{"compound": "WMoZrO8", "space_group": "Cm, No. 8", "method": "GW (G0W0@r²SCAN)", "theoretical VBM–CBM gap [eV]": 4.64}
{"compound": "PdRhScMg(110)", "space_group": "F-43m, No. 216", "system": "4.5 Å film", "method": "optB86b-vdW", "theoretical VBM–CBM gap [eV]": 0.00}
{"compound": "SnAu9", "space_group": "C2/m, No. 12", "method": "PET-OMat-S (machine-learned potential)", "bulk modulus [GPa]": 116}
{"compound": "GaRhV6", "space_group": "Pm-3, No. 200", "system": "Au-on-Rh substitution, 1 in 4", "method": "DFT-PBEsol", "ΔE_sub [eV]": 1.03}
{"compound": "ZnN6", "space_group": "C2, No. 5", "system": "C-on-N substitution (site 6 of 8), 8.33% C", "method": "TASK", "net magnetic moment of the simulation cell (spin only) [μ_B]": 1, "largest single-site spin moment (m_max) [μ_B]": 0.513}
{"compound": "Pt7SbS8", "space_group": "P1, No. 1", "system": "middle pair", "method": "DFT-r2SCAN", "shortest Sb···Sb pair distance d_min [angstrom]": 3.413}
{"compound": "RuY2Ca", "system": "thin (110)-oriented layer, about 10 Å thick (on the ordered crystal's own axes)", "method": "DFT-PBEsol", "electron work function [eV]": 3.15}
{"compound": "Al2Ag2La", "space_group": "P4/nmm, No. 129", "system": "neutral vacant Ag site (5-fold site), 40-atom cell", "method": "DFT-r2SCAN", "average outward breathing displacement of the defect's nearest neighbours [angstrom]": -0.563, "maximum atomic displacement in the host lattice [angstrom]": 2.151}
{"compound": "W5S7Se3", "space_group": "Cm", "system": "Te substituting for Se (site 3 of 3), 1 in 9", "method": "r²SCAN0", "theoretical widest gap in the density of states around E_F [eV]": 2.307, "theoretical HOMO-LUMO energy gap ΔE_HL [eV]": 2.307, "experiment": "WS1.4Se0.6 (alloy, P63/mmc): optical gap 1.81 eV (1 layer, micro-photoluminescence peak)"}
{"compound": "Ge2Si7C", "space_group": "R3m", "system": "(11-20) surface, 7.5 Å film", "method": "DFT-HSE06", "electron work function [eV]": 4.60}
{"compound": "Sn2SrTe3(100)", "space_group": "Immm, No. 71", "system": "9.1 Å film", "method": "BEEF-vdW", "electron affinity (EA) [eV]": 3.39}
{"compound": "Mo4W2TaTi2(100)", "space_group": "C2/m, No. 12", "system": "6.4 Å film", "method": "GAM", "DOS within ~0.2 eV of E_F [states/eV per atom]": 0.969}
{"compound": "FeNbS5", "space_group": "P21/m, No. 11", "method": "r²SCAN+rVV10", "DOS within ~0.4 eV of E_F [states/eV per atom]": 0.301, "spin polarization near the Fermi level [%]": -51.89, "largest single-site spin moment (m_max) [μ_B]": 1.557}
{"compound": "Cr5B2Ge", "space_group": "I4/mcm, No. 140", "system": "neutral C interstitial, 32-atom cell, from the pure elements", "method": "DFT-r2SCAN", "energy of formation [eV]": 1.74}
{"compound": "Bi2GaInBa2", "space_group": "Pm, No. 6", "method": "PET-MAD-S 1.6 (machine-learned potential)", "energy relative to the composition-weighted average of BaGaBi and BaInBi in their P3m1 forms [meV/atom]": 3.507}
{"compound": "GaIn2Se2S", "space_group": "P3m1, No. 156", "system": "neutral vacant In site (next to 1 Ga and 3 S), 36-atom cell, from the pure elements", "method": "DFT (LDA)", "remark": "doubtful: it includes the strain energy of another functional's geometry", "energy of formation [eV]": 3.54}
{"compound": "NiRu3Y4(100)", "space_group": "I4/mmm, No. 139", "system": "11.9 Å film", "method": "DFT-r2SCAN", "mean distance to the closest neighbouring atom [angstrom]": 2.837, "extent of the slab's atomic coordinates along the surface normal [angstrom]": 9.706, "smallest interatomic separation [angstrom]": 2.720}
{"compound": "GeSe (germanium selenide)", "space_group": "R-3m, No. 166", "system": "isolated sheet, 4 layers", "method": "DFT-HSE06", "effective mass of electrons [mₑ]": 0.27}
{"compound": "W3NbCN3", "space_group": "P-6m2, No. 187", "method": "AM05", "DOS within ~0.4 eV of E_F [states/eV per atom]": 0.349}
{"compound": "Zr3Y2La2O12", "space_group": "R-3, No. 148", "system": "Sc-on-La substitution, 1 in 4", "method": "DFT-r2SCAN", "theoretical widest gap in the density of states around E_F [eV]": 4.382, "theoretical HOMO-LUMO energy gap ΔE_HL [eV]": 4.382}
{"compound": "CuScCaSe3(010)", "space_group": "P21/m, No. 11", "system": "7.7 Å film", "method": "HISS", "remark": "doubtful: it includes the strain energy of another functional's geometry", "specific surface energy [J m-2]": 0.71}
{"compound": "wurtzite GaAs", "space_group": "P63mc", "system": "W substituting for Ga, 1 in 24", "method": "DFT-r2SCAN", "net magnetic moment of the simulation cell (spin only) [μ_B]": 1, "largest single-site spin moment (m_max) [μ_B]": 0.665}
{"compound": "Pa3P4", "space_group": "I-43d, No. 220", "system": "neutral H interstitial, 28-atom cell, Pa-rich", "method": "revTPSS", "remark": "doubtful: it includes the strain energy of another functional's geometry", "energy of formation [eV]": 0.38}
{"compound": "Sc3Co2Ga", "space_group": "P4/mmm", "system": "neutral Sc-on-Ga antisite, 24-atom cell", "method": "HSEsol", "DOS within ~0.4 eV of E_F [states/eV per atom]": 0.368, "spin polarization near the Fermi level [%]": 40.91, "largest single-site spin moment (m_max) [μ_B]": 1.479}